Formula & Symmetry & System & Theory & Remark & Result & experiment \\
\hline
C12H10Cl2HgN2O4 & P-1 & - & PET-MAD-S 1.6+D3(BJ) (machine-learned potential) & - & volume 11.1 Å^3/atom & volume 11.63 Å³/atom (298 K, diffraction) \\
Cu3Au-type Mn₃Ge & - & biaxial ε∥ = -0.8%, (111) plane & r²SCAN & - & DOS within ~0.2 eV of EF 0.599 states/eV per atom; mean Fermi velocity ⟨vF⟩ 2.820 10⁵ m/s; largest local spin magnetic moment μ_spin 3.171 Bohr magnetons; strain energy 1.863 meV atom⁻¹; mean in-plane stress σ∥ (positive = tensile) -2.464 GPa & unstrained Mn3Ge (Pm-3m): ordered moment 0.87 μB (powder, for Mn, saturation magnetisation per Mn) \\
Co₁₂Mo₂WTa & P6̄m2 & biaxial ε∥ = +1%, (0001) plane & r²SCAN & - & DOS within ~0.4 eV of EF 0.660 states/eV per atom; spin polarization P close to the Fermi level -4.23 %; largest local spin magnetic moment μ_spin 0.656 Bohr magnetons; strain energy 3.683 meV atom⁻¹; mean in-plane stress σ∥ (positive = tensile) 5.480 GPa & - \\
Cr11Si5 & Pm-3m & - & r²SCAN & doubtful & net magnetization 0.62 Bohr magnetons per atom & - \\
Mg2Ir3Ga & R-3m & - & LDA & - & DOS within ~0.2 eV of EF 0.925 states/eV per atom & - \\
PdPtSe2O6 & P-1 & -3% uniaxial strain along [001], other dimensions held & rev-vdW-DF2 & - & electron effective mass m* 1.39 m₀ & - \\
Al₆RuCo & R3m & - & SevenNet-0 (machine-learned potential) & - & volume 15.1 Å^3/atom & - \\
RuO4 & C2/c & +1.5% uniaxial strain along [100] & TASK & - & calculated E_gap 2.92 eV & - \\
Ru₃FeCa₂Si₂P₂ & Cm & - & r²SCAN & - & ΔHf -0.82 eV per atom & - \\
La5As4Bi & I4/mmm & -3% uniaxial strain along [110] & r²SCAN & - & volume 30.5 Å^3/atom & - \\
BaNiTe2O8 & R-3 & spins up-up-down & GGA-PBEsol & - & mean nearest-neighbour distance 1.964 Å & - \\
Sn₂NiCo₆Si₂ & P3m1 & in the Co₆NiGe₂Si₂ lattice & HSE & - & DOS within ~0.4 eV of EF 0.286 states/eV per atom; spin polarization P close to the Fermi level -13.36 %; largest local spin magnetic moment μ_spin 1.817 Bohr magnetons & - \\